Calculated properties

At the HSE06, with r2SCAN's spin-orbit correction level, HgZn4Se5 (I-4) (light: lamp, lifetime: 1, gap: HSE06, bands: semilocal) shows a computed band-gap energy (E$_g$) in the PV cell of 1.73 eV.

According to HSE06, with r2SCAN's spin-orbit correction, Ga7Al4As11 (Imm2) (light: lamp, lifetime: 1, gap: HSE06, bands: semilocal) has a computed band-gap energy (E$_g$) in the PV cell of 1.75 eV.

According to HSE06, with r2SCAN's spin-orbit correction, chalcopyrite ZnGeP$_2$ (I$\bar{4}$2d, No. 122) (light: 520, lifetime: 1, gap: HSE06, bands: semilocal) has a computed band-gap energy (E$_g$) in the PV cell of 1.86 eV. Experiment gives it a band gap of 2.1 eV (single crystal, 300 K).

According to HSE06, with r2SCAN's spin-orbit correction, cubic Bi$_2$Mg$_9$Te$_6$ (I2$_1$3, No. 199) (light: 520, lifetime: 1, gap: HSE06, bands: semilocal) has a computed band-gap energy (E$_g$) in the PV cell of 1.75 eV.

At the HSE06, with r2SCAN's spin-orbit correction level, tetragonal Zn$_2$SeS (P$\bar{4}$2c, No. 112) shows a computed band-gap energy (E$_g$) in the PV cell of 2.79 eV.

According to HSE06, with r2SCAN's spin-orbit correction, chalcopyrite MgSnSb$_2$ has a computed band-gap energy (E$_g$) in the PV cell of 0.84 eV.

According to HSE06, without spin-orbit coupling, tetragonal CaCu$_2$O$_2$ (I4$_1$/amd, No. 141) (light: 405, lifetime: 1, gap: HSE06, bands: semilocal) has a computed band-gap energy (E$_g$) in the PV cell of 2.74 eV.

At the HSE06, with r2SCAN's spin-orbit correction level, orthorhombic Ca$_2$PbTe$_3$ (Immm, No. 71) (light: 638, lifetime: 1, gap: HSE06, bands: semilocal) shows a computed band-gap energy (E$_g$) in the PV cell of 1.73 eV.

At the HSE06, with r2SCAN's spin-orbit correction level, monoclinic GaAlTeSe$_2$ (Cc, No. 9) (light: lamp, lifetime: 1, gap: HSE06, bands: semilocal) shows a computed band-gap energy (E$_g$) in the PV cell of 1.77 eV.

According to HSE06, with r2SCAN's spin-orbit correction and a shift set by hand, tetragonal LiGaAl$_2$As$_2$Se$_2$ (P$\bar{4}$m2, No. 115) (light: 520, lifetime: 1, gap: HSE06, bands: semilocal, shift: -0.15) (remark: with an input set by hand) has a computed band-gap energy (E$_g$) in the PV cell of 2.14 eV.

According to HSE06, with r2SCAN's spin-orbit correction, tetragonal RaAu$_2$S$_2$ (I4$_1$/amd, No. 141) (light: 405, lifetime: 1, gap: HSE06, bands: semilocal) has a computed band-gap energy (E$_g$) in the PV cell of 2.66 eV.

At the HSE06, with r2SCAN's spin-orbit correction level, tetragonal MgHgZn$_2$Te$_4$ (I$\bar{4}$, No. 82) (light: sun, lifetime: 1, gap: HSE06, bands: semilocal) shows a computed band-gap energy (E$_g$) in the PV cell of 1.52 eV.

At the HSE06, with r2SCAN's spin-orbit correction and a shift set by hand level, Ca3AlAs3 (Pnma) (light: lamp, lifetime: 1, gap: HSE06, bands: semilocal, shift: 0.4) (remark: with an input set by hand) shows a computed band-gap energy (E$_g$) in the PV cell of 1.68 eV.

According to G0W0 from r2SCAN, with r2SCAN's spin-orbit correction, monoclinic HgZn$_2$In$_4$Se$_9$ (C2, No. 5) (light: sun, lifetime: 1, gap: G0W0, bands: semilocal) has a computed band-gap energy (E$_g$) in the PV cell of 1.80 eV.

At the HSE06, with r2SCAN's spin-orbit correction level, monoclinic TaOI$_2$Br (C2/m, No. 12) shows a computed band-gap energy (E$_g$) in the PV cell of 1.89 eV.

According to HSE06, with r2SCAN's spin-orbit correction, tetragonal LiBa$_3$Sc$_2$GaAs$_2$O$_5$ (I$\bar{4}$m2, No. 119) (light: sun, lifetime: 1, gap: HSE06, bands: semilocal) has a computed band-gap energy (E$_g$) in the PV cell of 1.40 eV.

According to HSE06, with r2SCAN's spin-orbit correction, AgZn2InSe4 (I-4) (light: sun, lifetime: 1, gap: HSE06, bands: semilocal) has a computed band-gap energy (E$_g$) in the PV cell of 1.36 eV.

According to HSE06, with r2SCAN's spin-orbit correction, CdZnS2 (Pmc21) has a computed band-gap energy (E$_g$) in the PV cell of 2.59 eV.

At the HSE06, with r2SCAN's spin-orbit correction level, monoclinic ThTe$_2$I$_2$ (C2/m, No. 12) (light: 520, lifetime: 1, gap: HSE06, bands: semilocal) shows a computed band-gap energy (E$_g$) in the PV cell of 1.34 eV.

At the HSE06, with r2SCAN's spin-orbit correction level, trigonal Zn$_2$Ga$_2$Al$_2$As$_4$SeS (P3m1, No. 156) (light: 638, lifetime: 1, gap: HSE06, bands: semilocal) shows a computed band-gap energy (E$_g$) in the PV cell of 1.86 eV.

At the HSE06, with r2SCAN's spin-orbit correction level, chalcopyrite CuGaS$_2$ (I$\bar{4}$2d, No. 122) (light: 520, lifetime: 1, gap: HSE06, bands: semilocal) shows a computed band-gap energy (E$_g$) in the PV cell of 2.14 eV. As measured, it has a band gap of 2.43 eV (chalcopyrite).

According to HSE06, with r2SCAN's spin-orbit correction, orthorhombic MgCdSe$_2$ (Pna2$_1$, No. 33) (light: 450, lifetime: 1, gap: HSE06, bands: semilocal) has a computed band-gap energy (E$_g$) in the PV cell of 2.52 eV.

According to HSE06, with r2SCAN's spin-orbit correction and a shift set by hand, orthorhombic Ba$_2$Sr$_2$BiSbTe (P2$_1$2$_1$2$_1$, No. 19) (light: sun, lifetime: 1, gap: HSE06, bands: semilocal, shift: 0.4) (remark: with an input set by hand) has a computed band-gap energy (E$_g$) in the PV cell of 1.81 eV.

At the HSE06, with r2SCAN's spin-orbit correction level, orthorhombic TlPb$_2$SbO$_4$ (Pmn2$_1$, No. 31) (light: 405, lifetime: 1, gap: HSE06, bands: semilocal) shows a computed band-gap energy (E$_g$) in the PV cell of 2.74 eV.

According to HSE06, with r2SCAN's spin-orbit correction, monoclinic Pb$_5$SnO$_8$ (P2/m, No. 10) has a computed band-gap energy (E$_g$) in the PV cell of 1.66 eV.

According to HSE06, with r2SCAN's spin-orbit correction and a shift set by hand, orthorhombic BaSbS$_2$F (Pnma, No. 62) (light: 638, lifetime: 1, gap: HSE06, bands: semilocal, shift: 0.8) (remark: with an input set by hand) has a computed band-gap energy (E$_g$) in the PV cell of 1.73 eV.

At the HSE06, with r2SCAN's spin-orbit correction level, cubic PbMg$_2$O$_4$ (Fd$\bar{3}$m, No. 227) (light: lamp, lifetime: 1, gap: HSE06, bands: semilocal) shows a computed band-gap energy (E$_g$) in the PV cell of 2.14 eV.

At the HSE06, with r2SCAN's spin-orbit correction level, HgCd4Te5 (R3m) shows a computed band-gap energy (E$_g$) in the PV cell of 0.88 eV. Experimentally, HgCd4Te5 (alloy, F-43m) has a band gap of 1.05 eV (300 K, optical transmission).

At the HSE06, with r2SCAN's spin-orbit correction level, half-Heusler TiRhSb (F$\bar{4}$3m, No. 216) shows a computed band-gap energy (E$_g$) in the PV cell of 1.44 eV.

At the HSE06, with r2SCAN's spin-orbit correction level, monoclinic Cu$_2$CdGeSe$_2$S$_2$ (C2, No. 5) shows a computed band-gap energy (E$_g$) in the PV cell of 1.19 eV.

According to HSE06, with r2SCAN's spin-orbit correction, tetragonal MgZnSe$_2$ (I$\bar{4}$2d, No. 122) has a computed band-gap energy (E$_g$) in the PV cell of 2.85 eV.

According to HSE06, with r2SCAN's spin-orbit correction, tetragonal SrAu$_2$S$_2$ (I4$_1$/amd, No. 141) (light: 405, lifetime: 1, gap: HSE06, bands: semilocal) has a computed band-gap energy (E$_g$) in the PV cell of 2.31 eV.